Simulation summary

Nb4ZrN5 (R-3m), on the lattice of Hf4ZrN5 by DFT (LDA) -> density of states within about 0.2 eV of the Fermi energy 0.471 states/eV per atom
Mn3Sn intermetallic (P6_3/mmc, No. 194), spin polarisation off by DFT-r2SCAN (remark: doubtful: it includes the strain energy of another functional's geometry) -> energy relative to the FM-initialized state 687.4 meV per Mn atom
Ti2V2WMo (C2/m) by DFT-PBE (remark: without LO-TO splitting) -> highest-frequency Γ mode without LO–TO splitting 369 1/cm
lanthanum gadolinium sulfide LaGd3S6 (P3m1, No. 156) by r2SCAN+rVV10 -> conduction-band effective mass 0.56 m_e
CoO (cobalt monoxide) (Cmc2_1, No. 36) by DFT-PBEsol -> magnetization M 0.00 μB/atom
GeSb4SnTe8, free-standing 2D crystal by DFT-PBE (remark: doubtful) -> ionization potential 5.08 eV
potassium yttrium sulfide KYS2 (R-3m, No. 166), lattice parameters set to KBiS2 values by DFT-PBE -> second-order elastic constant C33 57.39 GPa, second-order elastic constant C44 18.61 GPa, Poisson's ratio (Voigt–Reuss–Hill average) 0.208, polycrystalline longitudinal sound velocity 4.727 km s⁻¹, vt (polycrystal) 2.870 km s⁻¹, θD from the mean sound velocity 311.4 K
cuprite copper(I) oxide, +4.5% (001) biaxial strain by PET-OMAD-S+D3(BJ) (machine-learned potential) (remark: without LO-TO splitting) -> highest-frequency Γ mode without LO–TO splitting 693 1/cm; vs experiment: unstrained Cu2O (cuprite, Pn-3m): highest zone-centre phonon 605 cm⁻¹ (single crystal, infrared reflectance with Kramers-Kronig transformation)
BiSBr (bismuth sulfide bromide), free-standing 2D crystal, strained +0.75% along both in-plane axes by PET-OMat-S (machine-learned potential) (remark: without LO-TO splitting) -> highest-frequency Γ mode without LO–TO splitting 236 1/cm
mercury manganese telluride HgMnTe2 (P-4m2, No. 115) by DFT-PBE (remark: not the ground state) -> V/N 34.1 Å³ per atom
CN4TiW4 (P3m1, No. 156) by PW91 -> density of states within about 0.2 eV of the Fermi energy 0.514 states/eV per atom
Al2Ge2KO8Rb (P3, No. 143), +1% (0001) biaxial strain by DFT-PBE -> strain perpendicular to the (0001) plane -0.361 %
AgI (silver(I) iodide) (F-43m, No. 216), -3% (001) biaxial strain by GW (G0W0 from PBE) -> computed Eg 2.27 eV; vs experiment: unstrained AgI (zincblende, F-43m): band gap 2.8 eV
FeS2Se2Zr2 (Cm, No. 8), -0.5% (001) biaxial strain by DFT-PBE -> magnetization M 0.29 μB/atom
L11 PtCu (R-3m), +1% biaxial strain in the (0001) plane by MS2 -> density of states within about 0.2 eV of the Fermi energy 0.481 states/eV per atom, average vF 6.722 10⁵ m/s
GeSbSe (Pnna, No. 52), -0.75% (001) biaxial strain by PET-OMAD-S+D3(BJ) (machine-learned potential) -> V/N 26.5 Å³ per atom